DFT results

* Bi1 O4 P1 (#63), (001) face, 10.8 Å film: PBEsol ionization potential (IP) 7.29 eV
* PbCl2 (Fm-3m), (110) surface, 9.8 Å film: RPBE ionization potential (IP) 6.61 eV
* In2SSe2, sheet: vdW-DF-cx (remark: doubtful) ionization potential (IP) 6.35 eV
* zinc-blende SnGe, (110) face, 11.0 Å film, hydrogen-capped: PBE ionization potential (IP) 4.47 eV
* Bi5 Pb3 Sb1 Te12, 2D sheet: PBE ionization potential (IP) 5.36 eV
* aluminum gallium nitride AlGaN2 (#29), (100) face, 13.7 Å film: PW91 ionization potential (IP) 5.71 eV
* calcium lead oxide Ca2PbO4 (#55), (010) face, 4.9 Å film: PBE ionization potential (IP) 4.62 eV
* scandium aluminum gallium nitride Sc4AlGaN6 (#12), (010) face, 13.8 Å film: r2SCAN+D3(BJ) ionization potential (IP) 3.40 eV
* As3 In5 N2 (#160), (11-20) face, 5.9 Å film: PBEsol ionization potential (IP) 4.88 eV
* As1 Ge1 Se1, V_{Ge}^0 defect (site 2 of 2) in a sheet, 24-atom cell: PBE+D3(BJ) ionization potential (IP) 5.12 eV
* barium gallium nitride Ba3GaN3, (0001)-oriented slab, about 8 Å thick (on the ordered crystal's own axes), with In for the outermost Ga: HSE06 ionization potential (IP) 3.51 eV
* Al1 H1 S2, 2D sheet: HSE06@PBE ionization potential (IP) 6.00 eV
* In4 S2 Se1 Te1 (#6), 2D sheet, 1 layer: LDA (remark: doubtful) ionization potential (IP) 5.68 eV
* lead bromide PbBr2 (#62), 2D sheet, 2 layers: HSE06@PBE ionization potential (IP) 7.51 eV
* Pb5 S4 Te1 (#87), (110) face, 6.7 Å film: PBE ionization potential (IP) 4.16 eV
* 2H-SnS2 (#164), 2D sheet, 2 layers: PBE+D3(BJ) ionization potential (IP) 6.73 eV [measured: SnS2 (P-3m1): ionisation energy = 6.44 eV (single crystal, 300 K, slight surface contamination, possible band bending, XPS)]
* ZB InP, (110) face, 16.9 Å film: r2SCAN ionization potential (IP) 5.40 eV [measured: ionisation energy = 5.69 eV ((110) face, photoelectric threshold)]
* Pb1 S1 Sn1 Te1 (#160), (11-20) face, 8.8 Å film: PBE ionization potential (IP) 4.56 eV
* Ag2S (P43212), (100) surface, 4.5 Å film: r2SCAN+SOC ionization potential (IP) 5.09 eV
* Ir1 Sb1 Te1 (#29), (100) face, 12.8 Å film: revPBE ionization potential (IP) 4.77 eV
* Bi1 Sb1 Se1 Te2, 2D sheet: PBE ionization potential (IP) 5.20 eV
* Al3 In3 Se4 Te2, 2D sheet: PBE+SOC (remark: doubtful) ionization potential (IP) 5.10 eV
* Al2 As1 Sb1 (#160), (11-20) face, 10.6 Å film: PBE ionization potential (IP) 4.97 eV
* Ge1 Si3 (#160), (11-20) face, 3.9 Å film, hydrogen-capped: RPBE ionization potential (IP) 5.01 eV